First-principles data

In the lab, Ba2 Nb1 O6 Y1 (Fm-3m) shows a highest zone-centre phonon of 806 cm⁻¹ (powder, Raman). Calculations on Ba2 Nb1 O6 Y1 (I4/m) with DFT (r2SCAN) yield an ω_max(Γ) without LO-TO splitting of 793 cm-1, a frequency of the most intense Raman mode in the 120–400 cm⁻¹ range of 376 cm-1, an absolute Raman efficiency of the dominant line in the 120–400 cm⁻¹ window of 47.0 10⁻⁹ per cm and steradian, a total Raman dS/dΩ (non-LO modes, 120–400 cm⁻¹) of 110.6 10⁻⁹ per cm and steradian and a Raman area ratio A_peak/A_total (strongest peak within 120–400 cm⁻¹ over full spectrum) of 15 %.